Computed values

1. (010)-oriented BeHgZnTe$_{3}$ surface (Cm), film 8.5 angstroms in thickness: HSE06@PBE calculated bandgap 2.34 eV
2. ZrSn$_{2}$S$_{6}$ (C2/m), freestanding sheet, 1 monolayer: HSE06@PBE calculated bandgap 1.93 eV
3. BiSbS$_{3}$ (Cm), freestanding sheet, 1 monolayer: HSE06@PBE calculated bandgap 1.92 eV
4. Au$_{2}$HgSiTe$_{4}$ (I-42m): LDA calculated bandgap 0.00 eV
5. BaCaH$_{4}$Ge$_{2}$O$_{8}$ (I-4): HSE06@PBE calculated bandgap 6.05 eV
6. ilmenite-type LiNbO$_{3}$: HSE06@PBE calculated bandgap 5.88 eV [measured: LiNbO3 (R3c): band gap 4.0 eV (approximate)]
7. In3AlGa2P3As3 (P31m), (10-10) surface, 18.5 Å film: HSE06@PBE calculated bandgap 1.28 eV
8. NiGa2Se4 (I-42m), (101) surface, 9.8 Å film: PBE (remark: doubtful: the gap is so narrow that the bands may be crossed or inverted) calculated bandgap 0.02 eV
9. zinc-blende SiGe (F-43m), (110) surface, 15.8 Å film, hydrogen-capped: PBE+rVV10L calculated bandgap 0.87 eV [measured: Si0.5Ge0.5 (alloy, amorphous): optical gap 1.45 eV (film, hydrogenated a-Si,Ge:H, about 50 at.% Ge, glow discharge, Tauc plot)]
10. SbP (Aem2), freestanding sheet, 1 monolayer: PBE+D3(BJ) calculated bandgap 0.40 eV
11. Ba2YNbO6 (Fm-3m): HSE06@PBE calculated bandgap 4.88 eV [measured: band gap 3.8 eV (powder, diffuse reflectance)]
12. clausthalite (PbSe), (001) face, film 9.2 angstroms in thickness: PBE calculated bandgap 0.73 eV [measured: bulk PbSe (cubic, Fm-3m): band gap 0.27 eV (300 K)]
13. Ta$_{2}$Nb$_{4}$CN$_{2}$ (C2): WC calculated bandgap 0.00 eV
14. TiIrO4 (Cmmm), (010) surface, 12.9 Å film: PBE calculated bandgap 0.00 eV
15. SnHfGeSiO$_{8}$ (P2): HSE06@PBE calculated bandgap 4.05 eV
16. AgTlTe (Pnma): HSE06@PBE calculated bandgap 1.09 eV